First-principles data

At the r2SCAN level, V4 W1 [P$\bar{1}$, no. 2] shows a cell volume per atom of 13.8 Å³/atom.

At the PBEsol on HSE06 bands with spin–orbit coupling level, S1 Sn1 [P3m1, no. 156] (-0.75% biaxial strain in the (0001) plane) shows a 300 K electron mobility averaged over x, y and z of 107.4 cm2/V·s, an average electron mobility in the strained plane at 300 K of 120.9 cm2/V·s, an electron mobility μ$_{⊥}$ (perpendicular to the strained plane, T = 300 K) of 80.33 cm2/V·s, a direction-averaged hole drift mobility at 300 K of 55.93 cm2/V·s, a mean μ$_{p}$ within the strained plane at T = 300 K of 27.08 cm2/V·s and an out-of-plane hole mobility at 300 K (normal to the strain plane) of 113.6 cm2/V·s. In experiments on S1 Sn1 (Pnma), the electron mobility is 8.3 cm²/(V s) (polycrystal, n-type, grain-boundary scattering present). In experiments on unstrained S1 Sn1 (Pnma), the hole mobility is 90 cm²/(V s) (295 K).